* Rh4NiPtAl6 in I4/mmm: OFR2 (remark: doubtful: it includes the strain energy of another functional's geometry) E_mix (ref. Rh2NiAl3 and Rh2PtAl3, both P4/mmm) -1.224 meV/atom
* NiAlPSe in R3m: HSE06 (remark: doubtful: it relaxed to a cell whose proportions differ from the given one's by over 8%) density of states N(E) averaged over approximately E_F ± 0.2 eV 0.436 states/eV per atom, average band velocity magnitude at E_F 5.116 10⁵ m/s
* AgIn2AsS2 in I-4m2, at 1 GPa: HSE06 mean atomic volume 25.6 Å³ per atom
* Rb4SSe in R-3m: PBEsol Hill shear modulus 7.43 GPa, aggregate Young's modulus Y (VRH) 19.37 GPa, single-crystal elastic constant C11 25.80 GPa, single-crystal elastic constant C12 11.34 GPa, single-crystal elastic constant C13 12.19 GPa
* CdZn4S3Se2 in R3m: PBEsol (remark: without LO-TO splitting) maximum zone-center phonon frequency (no LO-TO splitting) 333 cm^-1
* Ru3Rh2Ag in P3m1: MACE-MPA-0 (machine-learned potential) Hill shear modulus 114.7 GPa, aggregate Young's modulus Y (VRH) 295.8 GPa, single-crystal elastic constant C11 466.4 GPa, single-crystal elastic constant C12 170.1 GPa, single-crystal elastic constant C13 119.1 GPa, single-crystal elastic constant C33 379.0 GPa
* Ag2HgSnSe3S in Cm: HSE06 calculated electronic band gap 0.54 eV
* W7Ir in C2/m: SevenNet-0 (machine-learned potential) Hill shear modulus 39.92 GPa, aggregate Young's modulus Y (VRH) 115.0 GPa, Poisson's ratio (Hill) 0.440, longitudinal wave speed c_L in a polycrystal 4.421 km/s, S-wave velocity of the polycrystalline material 1.443 km/s, Debye temperature derived from elastic moduli 194.0 K
* rhombohedral tungsten disulfide, under 1.5 GPa: rev-vdW-DF2 mean atomic volume 17.4 Å³ per atom; vs measured: WS2 (R3m) at ambient pressure: volume = 17.74 Å³/atom (diffraction)
* NbRh5 in Cmmm: PET-OMAD-S (machine-learned potential) mean atomic volume 14.0 Å³ per atom
* BaScAgTe2Se in Cmcm: SG4 E_mix (ref. BaScAgSe3 and BaScAgTe3, both Cmcm) -0.123 meV/atom
* Mg2Cd3S3Se2 in R3m, -1.5% biaxial strain in the (0001) plane: optB88-vdW mean atomic volume 25.6 Å³ per atom
* CsK2ScP2O8 in P-3m1, uniaxial strain ε = +2.4% along [11-20]: r²SCAN (remark: without LO-TO splitting) maximum zone-center phonon frequency (no LO-TO splitting) 1160 cm^-1
* Pt5Li in C2/m: r²SCAN density of states N(E) averaged over approximately E_F ± 0.2 eV 0.852 states/eV per atom
* KAcSeTe in R3m: HSE06 calculated electronic band gap 2.75 eV
* CsKTe in P4/nmm: PBEsol (remark: without LO-TO splitting) maximum zone-center phonon frequency (no LO-TO splitting) 134 cm^-1